First-principles data

When Ti$_4$Te$_5$S$_3$ in Cm, #8 (keeping the Hf$_4$Te$_5$S$_3$ lattice) is calculated with r2SCAN+rVV10 (remark: doubtful: the average over energy may be far from the value at the Fermi level itself, and can even change the other way), the density of states within about 0.4 eV of the Fermi level is 0.408 states/eV per atom. When CuSn$_2$Sb$_3$ in Cm, #8 ((001) in-plane biaxial strain of +1%) is calculated with DFT (PBEsol), the density of states within about 0.4 eV of the Fermi level is 0.234 states/eV per atom, the energy relative to the unstrained cell is 1.706 meV/atom and the mean in-plane stress, positive in tension is 0.905 GPa. When Zr2RuSi3 in P63/mmc is calculated with HISS, the density of states within about 0.4 eV of the Fermi level is 0.434 states/eV per atom. We ran DFT (r2SCAN) on BaAuSn in Pnma, #62 and found that its density of states within about 0.4 eV of the Fermi level is 0.538 states/eV per atom. When InFeIr$_2$ in Fm$\bar{3}$m, #225 is calculated with vdW-DF-C09, the density of states within about 0.4 eV of the Fermi level is 0.995 states/eV per atom, the spin polarisation near the Fermi level is -69.40 % and the largest spin moment on one atom is 3.208 μB. We ran hybrid DFT (HSE06) on Ni$_5$Si in Pmmn, #59 (ferromagnetically ordered) and found that its density of states within about 0.4 eV of the Fermi level is 0.278 states/eV per atom, its spin polarisation near the Fermi level is -26.73 % and its largest spin moment on one atom is 0.793 μB. We ran DFT (PBEsol) on tetragonal Ruddlesden–Popper Ca$_3$Mn$_2$O$_7$ (remark: not the ground state) and found that its density of states within about 0.4 eV of the Fermi level is 0.340 states/eV per atom, its spin polarisation near the Fermi level is 89.99 % and its largest spin moment on one atom is 2.390 μB. When Co$_9$ZnGa$_2$ in P4/mmm, #123 (P = 4 GPa) is calculated with GAM, the density of states within about 0.4 eV of the Fermi level is 1.472 states/eV per atom, the spin polarisation near the Fermi level is -81.28 % and the largest spin moment on one atom is 1.710 μB. When Hf3TiBi2As2 in P-3m1 (P-3m1 order with 0% unlike pairs) is calculated with WC, the density of states within about 0.4 eV of the Fermi level is 0.372 states/eV per atom. When LiZrPdAl in P$\bar{4}$3m, #215 is calculated with rMS-RPBEl, the density of states within about 0.4 eV of the Fermi level is 0.293 states/eV per atom and the energy relative to the F-43m order is 139.2 meV/atom. We ran r2SCAN+D3(BJ) on TaNbS$_4$ in Pc, #7 (remark: doubtful: the cells may differ in a second way, such as a distortion that only some of them made, so their differences needn't come from the stated change) and found that its density of states within about 0.4 eV of the Fermi level is 0.635 states/eV per atom and its energy relative to the Pm order is 2.554 meV/atom. When MnSb (manganese monoantimonide) in Cmcm, #63 is calculated with DFT (LDA), the density of states within about 0.4 eV of the Fermi level is 1.062 states/eV per atom, the spin polarisation near the Fermi level is -43.90 % and the largest spin moment on one atom is 2.544 μB. Experimentally, MnSb (NiAs type, P63/mmc) has an ordered moment of 3.3 μB (powder, for Mn, 293 K, magnetic form factor extrapolated to zero scattering vector, neutron diffraction). We ran MN15-L on CaSn$_2$Cu$_3$O$_6$ in P4mm, #99 and found that its density of states within about 0.4 eV of the Fermi level is 0.346 states/eV per atom. When Fe$_2$Ga$_2$O$_5$ in P$\bar{3}$m1, #164 (magnetic moments reversed on every other (11$\bar{2}$0) plane) is calculated with r2SCAN+rVV10, the density of states within about 0.4 eV of the Fermi level is 0.258 states/eV per atom, the largest spin moment on one atom is 3.614 μB and the energy relative to the ferromagnetic start is 98.32 meV per Fe atom. When Ni$_5$In$_2$ in Cccm, #66 is calculated with hybrid DFT (HSE06), the density of states within about 0.4 eV of the Fermi level is 0.454 states/eV per atom. When Mn$_3$Pt in P$\bar{4}$m2, #115 (+4.5% (100) biaxial strain, out-of-plane dimension fixed) is calculated with DFT (PBEsol), the density of states within about 0.4 eV of the Fermi level is 0.955 states/eV per atom, the largest spin moment on one atom is 3.143 μB, the energy relative to the unstrained cell is 31.13 meV/atom and the mean in-plane stress, positive in tension is 8.906 GPa. Experiment gives unstrained Mn3Pt (Pm-3m) an ordered moment of 3 μB (for Mn, 77 K, neutron powder diffraction).